{"formula": "ordered In0.5Al0.5Bi", "sg": "R3m", "xc": "PBE+D3", "B_0 [GPa]": 39}
{"formula": "GaIn3Cu4O8", "sg": "P2/m", "xc": "MACE-MPA-0 (machine-learned potential)", "B_0 [GPa]": 119}
{"formula": "BiSbTe3", "sg": "P21/m", "xc": "PET-OMAD-S+D3(BJ) (machine-learned potential)", "B_0 [GPa]": 45}
{"formula": "beta-mercury(II) sulfide", "expt.": "HgS (P3221): bulk modulus 19.4 GPa (powder, high-pressure X-ray diffraction to 20 GPa)", "xc": "PBE", "B_0 [GPa]": 51}
{"formula": "GaCu4AsO8", "sg": "I-4m2", "xc": "PET-OMat-S (machine-learned potential)", "B_0 [GPa]": 81}
{"formula": "LaNdH6", "sg": "R-3m", "xc": "PET-OMat-S (machine-learned potential)", "B_0 [GPa]": 79}
{"formula": "elemental sodium (Na)", "sg": "Im-3m", "expt.": "bulk modulus 6.8 GPa (bcc, 298 K)", "xc": "SevenNet-0 (machine-learned potential)", "B_0 [GPa]": 7}
{"formula": "BaSrTi2O6", "sg": "Fm-3m", "xc": "PBEsol", "B_0 [GPa]": 182}
{"formula": "Cd6S5Se", "sg": "Cm", "xc": "Stillinger-Weber (force field)", "B_0 [GPa]": 60}
{"formula": "GaAs", "sg": "Fm-3m", "case": "on the lattice of InAs", "expt.": "unstrained GaAs (zincblende, F-43m): bulk modulus 75.5 GPa (300 K)", "xc": "PBE+D3(BJ)", "B_0 [GPa]": 27}
{"formula": "cadmium tin diarsenide (CdSnAs2)", "sg": "P-4m2", "xc": "revPBE", "B_0 [GPa]": 47}
{"formula": "Nb4CN3", "sg": "Cm", "xc": "MACE-MPA-0 (machine-learned potential)", "B_0 [GPa]": 354}
{"formula": "ordered InP0.5As0.5", "sg": "P3m1", "xc": "PET-OMat-S+D3(BJ) (machine-learned potential)", "B_0 [GPa]": 58}
{"formula": "MnCrEu2Sb4", "sg": "Imm2", "xc": "PET-OMat-S (machine-learned potential)", "B_0 [GPa]": 23}
{"formula": "ordered Cd0.5Zn0.5S", "sg": "P3m1", "case": "on the lattice of CdZnSe2", "xc": "PBE+D3", "B_0 [GPa]": 32}
{"formula": "Zr2TiN3", "sg": "P21/m", "xc": "SevenNet-0 (machine-learned potential)", "B_0 [GPa]": 269}